Ba2LaCu3O7 in Pmmm, +3% biaxial strain in the (001) plane by PBEsol => average volume per atom 14 Å³/atom
cubic perovskite silver niobate by MACE-MPA-0 (machine-learned potential) => average volume per atom 13 Å³/atom [observed: AgNbO3 (Pbcm): volume 12.15 Å³/atom (292 K, diffraction)]
Sb2CO5 in Imm2, P = 3 GPa by SevenNet-0+D3(BJ) (machine-learned potential) => average volume per atom 12 Å³/atom
ordered In0.5Ga0.5N in Cm, -3% [001] uniaxial strain by PBEsol => average volume per atom 13 Å³/atom
Zr2TiSnS8 in P2/m, -0.75% [100] uniaxial strain by PBE+D3(BJ) => average volume per atom 21 Å³/atom
RbP2BiSe6 in P2_1 by PBE+D4 => average volume per atom 28 Å³/atom
WCrO6 in P2_1 by r2SCAN => average volume per atom 13 Å³/atom
CaAg2ZrTe4 in Cmm2 by SevenNet-l3i5 (machine-learned potential) => average volume per atom 29 Å³/atom
FeO in P42/mmc by PBE+U (remark: not the ground state; doubtful) => average volume per atom 13 Å³/atom [observed: FeO (R-3m): volume 10.04 Å³/atom (12 K, diffraction)]
Hg2BiCl in R3m by PBE => average volume per atom 38 Å³/atom
Ru2CoNiSi8 in P4mm, P = 6 GPa by PET-OMat-S (machine-learned potential) => average volume per atom 14 Å³/atom
Mo6Ni11C5 in C2/m by PBE => average volume per atom 11 Å³/atom
CSi3O8 in Fmm2 by PBE => average volume per atom 16 Å³/atom
ordered MoS1.75Se0.25 in Cm by PBE+D3(BJ) => average volume per atom 18 Å³/atom
ordered Sn0.5Si0.5O2 in C2, +1.5% [010] uniaxial strain by PBE => average volume per atom 19 Å³/atom
PbSnCl4 in R-3m, -2.4% biaxial strain parallel to (11-20) by PBE => average volume per atom 28 Å³/atom
ordered Sn0.5Si0.5C in Pmm2 by PBEsol => average volume per atom 15 Å³/atom
Fe7Co4Ni3 in P4/mmm, at 4 GPa by MEAM (force field) => average volume per atom 11 Å³/atom
ordered In0.8Ga0.2P in I-4m2 by LDA => average volume per atom 24 Å³/atom
CSiO4 in P2_1 by LDA+U => average volume per atom 9 Å³/atom
InGaSeTe in P-6m2 by PET-OMat-S+D3(BJ) (machine-learned potential) => average volume per atom 30 Å³/atom
TaWCo4 in F-43m, AFM, alternating (001) planes by PBE => average volume per atom 12 Å³/atom
ordered Ga0.5Al0.5Sb in P-4m2 by LDA => average volume per atom 28 Å³/atom
AgCuGa2Se4 in I-4, -2% biaxial strain parallel to (001) by PET-MAD-S 1.6 (machine-learned potential) => average volume per atom 23 Å³/atom
CaF2-type nickel disilicide by r2SCAN => average volume per atom 13 Å³/atom [observed: volume 13.17 Å³/atom (diffraction)]
CuVSSe in Pmm2, -0.5% biaxial strain parallel to (001) by LDA => average volume per atom 19 Å³/atom
PtMg2 in Fm-3m by PBEsol => average volume per atom 20 Å³/atom
2H-tungsten diselenide in P6_3/mmc, +2% biaxial strain parallel to (0001) by GFN1-xTB (tight binding) => average volume per atom 19 Å³/atom [observed: unstrained WSe2 (P63/mmc): volume 20.15 Å³/atom (diffraction)]
AlB3N4 in Amm2, at 1.5 GPa by GFN1-xTB (tight binding) (remark: doubtful: it relaxed to a cell whose proportions differ from the given one's by over 8%) => average volume per atom 11 Å³/atom
LiCd5O3F5 in R3m, +0.5% biaxial strain parallel to (0001) by PBEsol => average volume per atom 15 Å³/atom
LaYCr2O6 in R3, at 5 GPa by PET-OMat-S (machine-learned potential) => average volume per atom 12 Å³/atom
Hf4C3N in R-3m, +2.4% biaxial strain parallel to (11-20) by PBEsol => average volume per atom 12 Å³/atom